formula; space group; method; result; experimental value
Zn2VO4; P4122; r2SCAN+U; "maximum sphere-projected spin moment 0.81 μ_B; mean spin-splitting energy over the uppermost 1 eV of the occupied bands 0.012 eV; average spin splitting within 1 eV above the conduction band minimum 0.007 eV; energy change from the most favourable altermagnetic order to the most favourable competing order 0.5 meV per magnetic atom"; -
Sc2MoMn3; C2/m; r²SCAN; maximum sphere-projected spin moment 3.31 μ_B; -
La12Co5S; C2/m; r2SCAN+rVV10; maximum sphere-projected spin moment 0.32 μ_B; -
HfCrCo; Imma; r²SCAN; "maximum sphere-projected spin moment 2.24 μ_B; mean spin-splitting energy over the uppermost 1 eV of the occupied bands 0.150 eV; average spin splitting within 1 eV above the conduction band minimum 0.17 eV; maximum spin polarisation of the current 15 %; energy change from the most favourable altermagnetic order to the most favourable competing order 52 meV per magnetic atom"; -
UPTe; I4/mmm; r²SCAN; maximum sphere-projected spin moment 2.09 μ_B; ordered moment 1.44 μB (for U, 4.2 K, neutron powder diffraction)
Y3Co2Si3; Cmcm; r²SCAN; "maximum sphere-projected spin moment 1.16 μ_B; energy change from the most favourable altermagnetic order to the most favourable competing order -38 meV per magnetic atom"; -
VMoTe4; Cm; r2SCAN+rVV10; maximum sphere-projected spin moment 0.71 μ_B; -
CrPd12Zn3; P4/mmm; r²SCAN; maximum sphere-projected spin moment 3.35 μ_B; -
MnGa2TeSe3; P1; r2SCAN+rVV10; maximum sphere-projected spin moment 4.27 μ_B; -
ZnCoF5; C2/c; r2SCAN+U; "maximum sphere-projected spin moment 3.10 μ_B; energy change from the most favourable altermagnetic order to the most favourable competing order -1.6 meV per magnetic atom"; -
Ba2AcPuO6; P21/c; r2SCAN+U; "maximum sphere-projected spin moment 2.80 μ_B; energy change from the most favourable altermagnetic order to the most favourable competing order -1.6 meV per magnetic atom"; -
K3Cr(OH)6; R-3c; r2SCAN+U; "maximum sphere-projected spin moment 2.49 μ_B; mean spin-splitting energy over the uppermost 1 eV of the occupied bands 0.000 eV; average spin splitting within 1 eV above the conduction band minimum 0.011 eV; energy change from the most favourable altermagnetic order to the most favourable competing order 0.0 meV per magnetic atom"; -
Rb2NbI5Cl; I4mm; r2SCAN+rVV10; maximum sphere-projected spin moment 0.61 μ_B; -
alpha-FeSO4; Cmcm; r2SCAN+U; "maximum sphere-projected spin moment 3.46 μ_B; energy change from the most favourable altermagnetic order to the most favourable competing order -1.5 meV per magnetic atom"; ordered moment 4.1 μB (orthorhombic, for Fe, 4.2 K)
CoRhGa2; P4/mmm; r²SCAN; maximum sphere-projected spin moment 1.26 μ_B; -
Hf11Co4Al9; Cmmm; r²SCAN; "maximum sphere-projected spin moment 0.86 μ_B; mean spin-splitting energy over the uppermost 1 eV of the occupied bands 0.027 eV; average spin splitting within 1 eV above the conduction band minimum 0.033 eV; energy change from the most favourable altermagnetic order to the most favourable competing order 2.4 meV per magnetic atom"; -